We ran DFT (LDA) on a CuAgSrSi(11-20) slab [#160] (slab thickness = 4.2 Å) and found that its mean nearest-neighbour (NN) spacing is 2.542 angstrom, its z_max − z_min of the slab's atomic positions is 2.502 angstrom and its shortest interatomic distance is 2.301 angstrom.

When a neutral missing O atom (v_O) (next to 3 Al and 1 Ga) in monoclinic AlGaO3 (supercell of 30 atoms) is calculated with DFT (LDA), the mean radial shift ⟨Δr⟩ of the defect's first neighbours (negative if inward) is -0.025 angstrom and the maximum change in position of a host atom is 0.370 angstrom.

We ran DFT-PBE on the (11-20) surface of rhombohedral Bi [R-3m] (9.2 Å film) and found that its surface formation energy is 0.31 J/m2. As measured, Bi (phase not stated) has a mean surface energy of 0.55 J/m² (523 K).

We ran PBE+D3(BJ) on Ge2P2Te [#164] and found that its bulk modulus B0 is 48 GPa.

We ran vdW-DF-cx on a neutral Al vacancy (site 4 of 4) in TaNb2Al9 [Immm] (36-atom cell, from the pure elements) (remark: doubtful: it includes the strain energy of another functional's geometry) and found that its ΔEf is 2.33 eV.

We ran HSE06@PBE on Ge substituting for Si in sillimanite (Al2SiO5) [Pnma] (1 in 4) and found that its calculated largest spacing between adjacent energy levels near the Fermi level is 6.637 eV and its calculated HOMO-LUMO gap is 6.637 eV. When undoped Al2SiO5 (Pnma) is measured, the band gap is 9.1 eV (single crystal, XPS valence edge plus core-level electron energy loss onset).

We ran r²SCAN+D3(BJ) on a 2D sheet of ordered Sn0.5Ge0.5Se2 [#10] (thickness 1 layer) and found that its enthalpy of formation is -0.21 eV/atom.

We ran DFT (LDA) on a neutral missing Sr atom (v_Sr) in cubic Laves phase Pd2Sr [#227] (24-atom host supercell, Pd-rich regime) (remark: doubtful: it includes the strain energy of another functional's geometry) and found that its ΔEf is 0.70 eV.

We ran DFT-PBE on a BiBe2I(11-20) slab [#156] (slab thickness = 4.1 Å) (remark: doubtful: the cells may differ in a second way, such as a distortion that only some of them made, so their differences needn't come from the stated change) and found that its valence band maximum below the vacuum level is 5.17 eV.

We ran rev-vdW-DF2 on a neutral missing Si atom (v_Si) (site 2 of 3) in ordered Ge0.625Si0.375 [#156] (32-atom host supercell, Si-rich regime) (remark: doubtful: it includes the strain energy of another functional's geometry) and found that its ΔEf is 1.93 eV.

When a (001)-oriented slab of ordered NiGe0.5Si0.5 (thickness t ≈ 12 Å (ordered-cell indices), Hf substitution at the outermost Ge sites) is calculated with DFT-PBE, the density of electronic states g(E) within roughly 0.2 eV on either side of the Fermi level is 0.535 states/eV per atom.

We ran DFT (r2SCAN) on a W2TaC3(11-20) slab [#187] (slab thickness = 8.8 Å) and found that its density of electronic states g(E) within roughly 0.2 eV on either side of the Fermi level is 0.473 states/eV per atom.